Simulation summary

* calcium magnesium nickel oxide (CaMgNi4O8) (#82): DFT-PBE largest single-site spin moment (m_max) 0.724 μB, E_mix (ref. MgNi2O4 and CaNi2O4, both I41/a) 14.57 meV atom⁻¹
* Zn6SSe5 (P3m1), neutral Zn interstitial, 48-atom cell: DFT-r2SCAN largest single-site spin moment (m_max) 0.000 μB
* hafnium germanate (HfGeO4) (#65), neutral Hf vacancy, calculated in a cell of 48 atoms: DFT-PBE largest single-site spin moment (m_max) 0.436 μB
* H4FeMnO4 (#10), sheet, 1-layer-thick film: PW91 (remark: not the ground state) largest single-site spin moment (m_max) 4.428 μB
* Al2Rb2As2O7 (#44), N substitutional on O (3-fold site), 7.14% N doping: DFT-r2SCAN (remark: doubtful) largest single-site spin moment (m_max) 0.564 μB
* copper aluminum gallium oxide (Cu2AlGaO4) (#164), Zn substitutional on Cu, site fraction 1/8: DFT-r2SCAN largest single-site spin moment (m_max) 0.097 μB
* Zn3SnMg2S3Se3 (#157), Sb substitutional on Se, site fraction 1/9: DFT-r2SCAN largest single-site spin moment (m_max) 0.162 μB
* tetragonal tungsten(VI) oxide (#130), N substitutional on O (next to 1 W), 4.17% N doping: mBJ (remark: doubtful: the cells may differ in a second way, such as a distortion that only some of them made, so their differences needn't come from the stated change) largest single-site spin moment (m_max) 0.833 μB
* Li16Nb2N8O (R-3), neutral N vacancy (site 1 of 2), 27-atom cell: LAK largest single-site spin moment (m_max) 0.417 μB
* rhodium copper fluoride (RhCuF8) (#44): DFT (LDA) largest single-site spin moment (m_max) 0.760 μB
* calcium magnesium manganese oxide (CaMgMn3O8) (#8): revPBE largest single-site spin moment (m_max) 2.423 μB
* indium aluminum antimonide (InAlSb2) (#160), neutral Sb vacancy (next to 3 Al and 1 In), calculated in a cell of 28 atoms: DFT-HSE06 largest single-site spin moment (m_max) 0.067 μB
* BAl3N4 (#215), Hg substitutional on B, site fraction 1/4: r2SCAN+D4 largest single-site spin moment (m_max) 0.086 μB
* T′-phase neodymium cuprate: DFT-HSE06 largest single-site spin moment (m_max) 2.842 μB [observed: ordered moment = 1.3 μB (for Nd, roughly, at 0.4 K, by neutron scattering, on a single crystal)]
* chromium nitride (CrN) (#139): DFT-PBEsol largest single-site spin moment (m_max) 2.134 μB [observed: CrN (NaCl type): ordered moment = 2.4 μB (for Cr, low temperature, neutron diffraction)]
* cesium copper fluoride (Cs2CuF6) (#225): PBE+U largest single-site spin moment (m_max) 0.799 μB
* VWS3Se (#156): HSE03 largest single-site spin moment (m_max) 0.999 μB
* lithium copper fluoride (LiCu2F5) (#63), (0 0 1)-oriented surface, thickness t = 14.6 Å: DFT-HSE06 largest single-site spin moment (m_max) 0.846 μB
* titanium vanadium oxide (TiVO4) (#65), (1 0 0)-oriented surface, thickness t = 6.5 Å: DFT-PBE largest single-site spin moment (m_max) 0.959 μB
* rhombohedral vanadium(III) oxide(0001) slab, thickness t = 4.7 Å: DFT-PBEsol (remark: doubtful) largest single-site spin moment (m_max) 1.339 μB
* quartz-type germania, Ga substitutional on Ge, 16.7% Ga doping: DFT-PBEsol (remark: doubtful: this method may have relaxed the cell to another structure than the given one) largest single-site spin moment (m_max) 0.195 μB
* Ni-Fe compound Ni3Fe, (111) film, ca. 8 Å thick, outermost nickel exchanged for platinum: DFT-PBE largest single-site spin moment (m_max) 2.961 μB
* manganese phosphorus trisulfide (MnPS3), sheet: DFT-HSE06 (remark: not the ground state) largest single-site spin moment (m_max) 4.454 μB
* CrPSe4 (#12), sheet, 1-layer-thick film: rev-vdW-DF2 largest single-site spin moment (m_max) 2.815 μB